Calculated properties

Task: estimate the r²SCAN result for a neutral W-on-Al antisite in Nb2WAlC2 [P63mc] (48-atom cell, from the pure elements).
Answer: defect formation enthalpy ΔH_f 1.87 eV

Q: What does AM05 give for MnWO4 (manganese(II) tungstate) [P-1]?
A: The electronic density of states near the Fermi level (within about 0.4 eV) is 0.234 states/eV per atom and the maximum local spin moment is 4.231 Bohr magnetons.
As measured, MnWO4 (wolframite, monoclinic P2/c) has an ordered moment of 4.5 μB (for Mn, 9 K, neutron diffraction).

Q: What does PET-OMat-S (machine-learned potential) give for P substituting for C (site 1 of 4) in Ge7Si5C4 [P1] (1 in 8)?
A: The substitutional energy is -1.19 eV.

Task: estimate the LDA result for a (311)-oriented Ir3V surface [Pm-3m] (5.7 Å film).
Answer: electronic density of states near the Fermi level (within about 0.2 eV) 1.201 states/eV per atom

Q: What does HSE06 give for As substituting for C (site 2 of 2) in AgC2N3 [Pnma] (1 in 16) (remark: doubtful: it includes the strain energy of another functional's geometry)?
A: The substitutional energy is 2.42 eV.

Task: estimate the GGA-PBEsol result for a (100)-oriented AgAsCaO4 surface [I-4] (11.1 Å film).
Answer: ionisation energy 5.79 eV

Task: estimate the optB88-vdW result for a neutral silicon monovacancy (V(Si)) (site 3 of 3) in GeSi4Sn3 [Pmm2] (32-atom cell).
Answer: electronic density of states near the Fermi level (within about 0.4 eV) 0.261 states/eV per atom

Q: What does optB88-vdW give for a (110)-oriented GaMoO4 surface [I41md] (6.9 Å film) (remark: doubtful: it includes the strain energy of another functional's geometry)?
A: The surface energy per unit area is 1.10 J/m².

Task: estimate the rev-vdW-DF2 result for a (100)-oriented AlGaSb2 surface [Pmn21] (8.7 Å film) (remark: doubtful: it includes the strain energy of another functional's geometry).
Answer: surface energy per unit area 0.57 J/m²

Task: estimate the r²SCAN result for the (100) surface of MgTl2SiTe4 [I-42m] (16.7 Å film).
Answer: ionisation energy 5.71 eV

Q: What does GGA-PBEsol give for Ta2TiO6 [P42/mnm] (remark: doubtful)?
A: The bulk elastic modulus is 214 GPa.

Q: What does HSE06+D3 give for a sheet of AgBSe2 [P-1] (1 layer)?
A: The ionisation energy is 6.19 eV.

Q: What does r²SCAN+SOC give for substitutional arsenic on the antimony site (As(Sb)) (8-fold site) in La3Sb5Ti [P63/mcm] (1 in 20) (remark: doubtful: it includes the strain energy of another functional's geometry)?
A: The substitutional energy is -0.14 eV.

Q: What does HSE06+D3(BJ) give for a neutral hydrogen monovacancy (V(H)) in BrH3S [R3m] (35-atom cell)?
A: The theoretical max. energy gap near E_F is 3.555 eV, the theoretical electronic gap between occupied and empty levels is 1.876 eV, the net spin magnetization integrated over the cell is 1 Bohr magnetons and the maximum local spin moment is 0.320 Bohr magnetons.

Q: What does LDA (VWN) give for V3S4 [C2/m]?
A: The magnetic moment is 0.26 μB per atom.

Q: What does r²SCAN give for the (110) surface of Ag2Cu3 [P4/mmm] (7.9 Å film)?
A: The work function φ is 4.38 eV.

Task: estimate the r²SCAN result for a (100)-oriented Ir2NbTiY surface [I-4m2] (4.3 Å film).
Answer: surface energy per unit area 1.92 J/m²

Task: estimate the SCAN result for a neutral Co-on-Hf antisite in HfCo2 [Fd-3m] (24-atom cell, Hf-rich) (remark: doubtful: it includes the strain energy of another functional's geometry).
Answer: defect formation enthalpy ΔH_f -1.18 eV

Q: What does AM05 give for Au4Mn3 [I4/mmm] (remark: not the ground state)?
A: The magnetic moment is 1.61 μB per atom.

Task: estimate the HSE06 result for substitutional nickel on the tin site (Ni(Sn)) in O4Sn2Ti [P42/mbc] (1 in 8).
Answer: unit cell dimension a 8.482 Å, c-axis lattice parameter 5.936 Å, mean distance between the dopant and its 3 nearest neighbours 1.874 Å and change in average atomic volume -0.958 %

Task: estimate the PET-OMAD-S (machine-learned potential) result for AgAu2CuGe8P8 [P2] (remark: doubtful: the cell and its end members may not have kept one structure).
Answer: mixing enthalpy with respect to P2/c AuAgGe4P4 and P2/c AuCuGe4P4 -3.656 meV/atom

Task: estimate the PBEsol+DMFT result for Co substituting for Cr (site 2 of 3) in Cr2Se3 [P-31c] (1 in 16).
Answer: maximum PM-phase persistent d-shell moment 3.274 Bohr magnetons and largest instantaneous d-shell moment m_inst 3.501 Bohr magnetons

Task: estimate the mBEEF result for Ag4Pt5 [I4/mmm].
Answer: formation enthalpy 0.08 eV per atom

Task: estimate the GGA-PBEsol result for C5NTi3V3 [P4/mmm].
Answer: electronic density of states near the Fermi level (within about 0.4 eV) 0.452 states/eV per atom, spin polarisation of the electronic states near the Fermi level 0.96 % and maximum local spin moment 0.071 Bohr magnetons